First-principles data

compound, symmetry, system, measured, method, remark, result
Sn4CuCo(101), "P4/mmm, no. 123", t_film = 10.8 Å, -, DFT-r2SCAN, -, "near-Fermi-level density of states (DOS, window half-width ≈ 0.2 eV) 0.465 states/eV per atom"
Al2CuTi(11-20), "R-3m, no. 166", t_film = 7.1 Å, -, DFT (LDA), -, "near-Fermi-level density of states (DOS, window half-width ≈ 0.2 eV) 0.818 states/eV per atom"
SnAu2Ba2(010), "Immm, no. 71", t_film = 9.6 Å, -, DFT-HSE06, doubtful, E_vac − E_F 3.22 eV
ordered Sn0.6Ge0.4Se2, "P-1, no. 2", "neutral Sn interstitial (Sn_i), 30-atom host supercell, chemical potentials taken from the elemental phases", -, MACE-MPA-0 (machine-learned potential), doubtful: it includes the strain energy of another functional's geometry, formation enthalpy -0.01 eV
B-V2O5, C2/c, "Cl substituting for O (site 1 of 3), 10% Cl", "undoped V2O5 (layered bulk V2O5, Pmmn): optical gap 2.35 eV (optical measurement from earlier literature)", DD-PBE0, -, calculated max. energy gap near E_F 0.917 eV; calculated E_gap (HOMO-LUMO) 0.779 eV; net magnetic moment of the simulation cell (spin only) 1 μB; max. atomic spin moment m_s 0.699 μB
CrCuAl, P4/nmm, "(001) surface, 8.4 Å film", -, DFT-PBEsol, -, E_vac − E_F 4.86 eV
ZrV2MgO6, "R3, no. 146", "Ti-for-vanadium substitution (Ti_V) (site 1 of 2), 1 out of 8", -, DFT-PBEsol, -, net magnetic moment of the simulation cell (spin only) 15 μB; max. atomic spin moment m_s 1.647 μB
SnPd2La2(101), "P4/mbm, no. 127", t_film = 12.2 Å, -, MS0, -, "near-Fermi-level density of states (DOS, window half-width ≈ 0.2 eV) 0.603 states/eV per atom"
Ta3HfC2As2, "P3m1, no. 156", "Sn-for-As substitution (SnAs) (next to 3 Hf and 3 Ta), 1 out of 8", -, r2SCAN+SOC, -, "near-Fermi-level density of states (DOS, window half-width ≈ 0.4 eV) 0.249 states/eV per atom"
In2TeS, -, sheet, -, DFT (LDA), doubtful, electron affinity (EA) 5.17 eV
Ti6Ga2C, Fm-3m, -, -, DFT-PBEsol, -, "near-Fermi-level density of states (DOS, window half-width ≈ 0.2 eV) 1.210 states/eV per atom; spin polarisation in the vicinity of the Fermi level -25.88 %; max. atomic spin moment m_s 0.186 μB"
chalcopyrite ZnGeAs2, I-42d, "Ta substituting for Zn, 1 in 8", -, DFT-r2SCAN, "doubtful: the moment doesn't fit the electron count, so bands are partly filled on this k-mesh", net magnetic moment of the simulation cell (spin only) 1.594 μB; max. atomic spin moment m_s 0.814 μB
Al3MgSrSi, "P3m1, no. 156", -, -, DFT-PBEsol, doubtful, excess enthalpy over a mechanical mixture of P6/mmm SrMgSi4 and P6/mmm SrMgAl4 -42.54 meV/atom
MoBaF6(11-20), "R-3m, no. 166", t_film = 11.2 Å, -, DFT-HSE06, -, E_vac − E_VBM 6.66 eV
chalcopyrite-type CuPN2, -, "Te-for-Cu substitution (TeCu), 1 out of 8", -, DFT-HSE06, -, energy of substitution 6.40 eV
Pd4Cr(110), "I4/m, no. 87", t_film = 4.3 Å, -, DFT-r2SCAN, not the ground state, calculated energy gap 0.00 eV
CaPbHgO2Cl2, Cm, -, -, DFT-HSE06, -, average volume per atom 21.1 Å³/atom
Ru3MoV2(110), "P4/mmm, no. 123", t_film = 8.2 Å, -, DFT-HSE06, doubtful: it includes the strain energy of another functional's geometry, specific surface energy 2.72 J m⁻²
AgInSe2, Pna21, "(010) surface, 4.3 Å film", -, TASK, -, electron affinity (EA) 3.26 eV
TaSi7C8, R3m, "N substituting for C (site 7 of 8), 12.5% N", -, HSE03, -, "near-Fermi-level density of states (DOS, window half-width ≈ 0.4 eV) 0.093 states/eV per atom"
NbWMo2, Immm, "(010) surface, 9.0 Å film", -, r2SCAN+rVV10, -, "near-Fermi-level density of states (DOS, window half-width ≈ 0.2 eV) 0.668 states/eV per atom"
Sn2CaSe3(010), "C2/m, no. 12", t_film = 19.0 Å, -, HISS, -, E_vac − E_VBM 5.19 eV
monoclinic HfO2, -, "Rh-for-Hf substitution (RhHf), 1 out of 8", -, DFT-r2SCAN, -, net magnetic moment of the simulation cell (spin only) 1 μB; max. atomic spin moment m_s 0.505 μB
CoCu5Sn6, R-3, -, -, DFT-HSE06, doubtful: it includes the strain energy of another functional's geometry, heat of formation 0.03 eV per atom
Pt4IrMg5, "P4/mmm, no. 123", -, -, mBEEF, doubtful, "near-Fermi-level density of states (DOS, window half-width ≈ 0.4 eV) 0.356 states/eV per atom"
AlPd4Mg3, "I4/mmm, no. 139", "neutral Mg vacancy (VMg) (14-fold site), 32-site supercell", -, r2SCAN+D3(BJ), -, "near-Fermi-level density of states (DOS, window half-width ≈ 0.4 eV) 0.352 states/eV per atom"
ZrGe5N8, I-4, "neutral N vacancy (next to 3 Ge), 28-atom cell, from the pure elements", -, PET-OMat-S (machine-learned potential), -, formation enthalpy 2.00 eV
ordered Sr0.5Ca2.5Zn2, "P4/mmm, no. 123", -, -, DFT-HSE06, doubtful: it includes the strain energy of another functional's geometry, heat of formation -0.13 eV per atom
Ga4RhLaSiGe, "P4mm, no. 99", -, -, PET-OMat-S (machine-learned potential), -, S-wave velocity of the polycrystalline material 2.273 km s⁻¹; elastic Debye temperature θ_D 282.9 K
Al6PAs3Sb2, Pm, "neutral As vacancy (site 2 of 3), 24-atom cell", -, SCAN, doubtful, net magnetic moment of the simulation cell (spin only) 0.333 μB; max. atomic spin moment m_s 0.030 μB
Mg2ScCu, I4/mmm, -, -, PET-OMat-S (machine-learned potential), -, elastic constant C44 37.19 GPa; polycrystalline Poisson's ratio ν (Hill average) 0.287; longitudinal wave velocity of the polycrystalline aggregate 5.175 km s⁻¹; S-wave velocity of the polycrystalline material 2.827 km s⁻¹; elastic Debye temperature θ_D 347.7 K
CrRbSe2, "R3m, no. 160", -, -, PET-OMat-S (machine-learned potential), -, average volume per atom 25.3 Å³/atom